Calculated properties

We ran PBEsol on BaCaIn₂AsP (space group C2/m) (in the BaCaAg₂AsP lattice) and found that its lowest zone-center optical phonon frequency (negative if imaginary) is -31.65 cm⁻¹.

We ran r²SCAN+D3(BJ) on Lu3ScC2F4 (space group Cm) (remark: doubtful: it includes the strain energy of another functional's geometry) and found that its enthalpy of formation is -2.67 eV per atom.

We ran r2SCAN on CsRbGe2F6 (space group Pm) and found that its enthalpy of formation is -2.64 eV per atom.

When Pd₅GaSe (space group P4/mmm) is calculated with PET-MAD-S 1.6 (machine-learned potential), the elastic tensor component C44 is 53.83 GPa, the ν_VRH is 0.341, the speed of sound (longitudinal, polycrystalline) is 4.315 km s⁻¹, the S-wave velocity of the polycrystalline material is 2.118 km s⁻¹ and the Debye temperature from elastic wave velocities is 281.8 K.

When ScTaGa (space group P4/nmm) is calculated with HSE12s, the calculated band-gap energy is 0.00 eV.

When PbTi₂SnO₆ (space group R3m) is calculated with HSE06, the cell volume per atom is 12.5 Å^3/atom.

We ran PET-OMat-S (machine-learned potential) on B₄N₂PAs (space group P3m1) and found that its K_0 is 192 GPa.

When W₂MoGeC₄ (space group P3m1) (+1% (112̄0) biaxial strain) is calculated with r2SCAN, the electronic DOS in a window of about ±0.2 eV centered on the Fermi energy is 0.470 states/eV per atom, the strain energy per atom is 2.669 meV atom⁻¹ and the average in-plane stress (σ_xx + σ_yy)/2 (tensile > 0) is 3.550 GPa.

When Cd₂YAsO₆ (space group R3) is calculated with MACE-MPA-0 (machine-learned potential), the modulus of rigidity (Hill average) is 68.34 GPa, the aggregate Young's modulus Y (VRH) is 177.0 GPa, the elastic tensor component C11 is 268.8 GPa, the elastic tensor component C12 is 119.0 GPa, the elastic tensor component C13 is 91.91 GPa and the elastic tensor component C33 is 184.5 GPa.

We ran r2SCAN on Ba₃RaPd₂O₆ (space group C2) (remark: doubtful: the cell and its end members may not have kept one structure) and found that its mixing energy relative to Ra₂PdO₃ and Ba₂PdO₃ in the Immm structure is 2.903 meV atom⁻¹.

We ran PBEsol on NbTiSi (space group I4/mmm) and found that its electronic DOS in a window of about ±0.2 eV centered on the Fermi energy is 0.667 states/eV per atom, its modulus of rigidity (Hill average) is 88.70 GPa, its aggregate Young's modulus Y (VRH) is 227.8 GPa, its elastic tensor component C11 is 244.6 GPa, its elastic tensor component C12 is 160.6 GPa and its elastic tensor component C13 is 106.3 GPa.

When Ir₃In (space group Pm3̄m) (in the Pt₃In lattice) is calculated with sX-LDA, the calculated band-gap energy is 0.00 eV.

We ran r²SCAN+D3(BJ) on Li₃SbSe₂S₂ (space group Fmm2) and found that its calculated band-gap energy is 2.06 eV.

We ran r2SCAN on RuNiAgAl₂ (space group I4mm) ((001) in-plane biaxial strain of +2.25%, no out-of-plane cell relaxation) and found that its ρ(300 K) is 12.2 micro-ohm cm.

When antiperovskite Ca₃SnO (space group Pm3̄m) (+2.25% (110) biaxial strain) is calculated with r2SCAN (remark: doubtful: the gap is so narrow that the bands may be crossed or inverted), the calculated direct gap E_g,dir is 0.107 eV.

We ran r2SCAN on rock-salt ScS (space group Fm3̄m) and found that its length of lattice vector a is 5.217 angstrom, its mass density is 3.603 g/cm3, its nearest-neighbor distance averaged over all atoms is 2.608 angstrom and its mean bond length at the Sc site for 6-fold coordination is 2.608 angstrom. Experiment gives it a = 5.166 Å (diffraction) and a density of 3.59 g/cm³ (pycnometry).

We ran PBEsol on LiZn₂GaO₄ (space group I4̄2m) and found that its Debye temperature from elastic wave velocities is 435.1 K.

We ran PBEsol on BaCaAuAg (space group F-43m) (remark: without LO-TO splitting) and found that its maximum zone-center phonon frequency (no LO-TO splitting) is 142 cm⁻¹.

We ran r2SCAN on PdNi3Si4 (space group Amm2) (-1% biaxial strain in the (100) plane) and found that its λ_e-ph is 0.259 and its electron mean free path λ (300 K) is 12.89 nm.

We ran PBEsol on Tl2PdClBr3 (space group Amm2) and found that its cell volume per atom is 32.0 Å^3/atom.

When CaLuRh₂ (space group P4/mmm) is calculated with PET-OMat-S (machine-learned potential), the modulus of rigidity (Hill average) is 39.13 GPa, the aggregate Young's modulus Y (VRH) is 101.5 GPa, the elastic tensor component C11 is 153.6 GPa, the elastic tensor component C12 is 54.84 GPa, the elastic tensor component C13 is 46.70 GPa and the elastic tensor component C33 is 145.9 GPa.

When Sr2OBrI (space group C2/m) is calculated with r²SCAN+D4, the static dielectric constant ε_0 is 6.5.

We ran r²SCAN+D3(BJ)-ATM+SOC on Pt₂CdAl (space group P4/mmm) (remark: doubtful) and found that its average Fermi velocity is 7.451 10⁵ m/s.

We ran DD-RSH-CAM+SOC on KTl₂AlF₆ (space group Fm3̄m) and found that its calculated direct gap E_g,dir is 7.760 eV.